Computed values

* MoGe2 (space group P6222): r²SCAN mean atomic volume 15.0 Å3/atom [measured: MoGe2 (Pnma): volume = 15.65 Å³/atom (diffraction)]
* Li$_3$Na$_3$Ni$_2$O$_6$Zn (space group P31m, #157): r²SCAN mean atomic volume 10.5 Å3/atom
* ordered AlAs$_{0.125}$P$_{0.375}$Sb$_{0.5}$ (space group C2, #5): SevenNet-0 (machine-learned potential) mean atomic volume 25.2 Å3/atom
* ZrAsS (space group Immm): LDA mean atomic volume 18.2 Å3/atom
* fluorite-type Al$_2$Au: GGA-PBEsol mean atomic volume 18.0 Å3/atom [measured: volume = 18.00 Å³/atom (diffraction)]
* ordered Cs$_{1.5}$K$_{0.5}$AgSb$_{0.5}$As$_{0.5}$ (space group Pm, #6): r²SCAN+SOC mean atomic volume 38.0 Å3/atom
* Fe$_3$MgO$_4$ (space group Pm$\bar{3}$m, #221): r²SCAN mean atomic volume 9.7 Å3/atom
* NaCl-type AsZr: r²SCAN+D3(BJ)-ATM mean atomic volume 20.1 Å3/atom [measured: AsZr (P63/mmc): volume = 20.16 Å³/atom (diffraction)]
* CaWO4 (space group I41/a): HSE mean atomic volume 13.2 Å3/atom [measured: volume = 13.03 Å³/atom (diffraction)]
* Ag$_4$Pd$_3$ (space group Immm, #71): r²SCAN+D3(BJ)-ATM mean atomic volume 16.0 Å3/atom
* MnPd$_{10}$ (space group C2/m, #12): SevenNet-l3i5 (machine-learned potential) mean atomic volume 15.3 Å3/atom
* Al$_2$Br$_6$Pb (space group R3, #146): MACE-MPA-0+D3(BJ) (machine-learned potential) mean atomic volume 34.6 Å3/atom
* Hf$_4$Mn$_3$Ru$_5$Ta$_4$ (space group P$\bar{4}$3m, #215): SevenNet-l3i5 (machine-learned potential) mean atomic volume 16.1 Å3/atom
* Al$_8$CoMn$_3$Ni$_4$ (space group I4/mmm, #139): GGA-PBEsol mean atomic volume 11.9 Å3/atom
* Gd$_2$O$_7$Si$_2$ (space group P2$_1$/c, #14): MACE-MPA-0+D3(BJ) (machine-learned potential) mean atomic volume 13.4 Å3/atom [measured: Gd2O7Si2 (P-1): volume = 12.29 Å³/atom (diffraction)]
* Cr$_3$Mo$_3$P$_4$Zr (space group P$\bar{6}$m2, #187): GGA-PBEsol mean atomic volume 13.5 Å3/atom
* As$_3$Ga$_5$NP (space group Imm2, #44): GGA-PBEsol mean atomic volume 19.5 Å3/atom
* Ge$_3$Mn$_5$ (space group Im$\bar{3}$m, #229): rVV10 mean atomic volume 12.3 Å3/atom
* Cu$_2$Ge$_2$Pr (space group I4/mmm, #139): GGA-PBEsol mean atomic volume 16.9 Å3/atom
* ordered BaSe$_{0.75}$Te$_{0.25}$ (space group Pmmm, #47): LDA mean atomic volume 35.9 Å3/atom
* Cu$_2$LaSbSn (space group P4/nmm, #129): GGA-PBEsol mean atomic volume 20.8 Å3/atom
* Ta8Co (space group I4/mmm): GGA-PBEsol mean atomic volume 16.8 Å3/atom
* TaB2 (space group I41/amd): r²SCAN mean atomic volume 9.1 Å3/atom [measured: TaB2 (P6/mmm): volume = 8.98 Å³/atom (diffraction)]
* Mo2AsS2 (space group P21/m): r²SCAN mean atomic volume 17.3 Å3/atom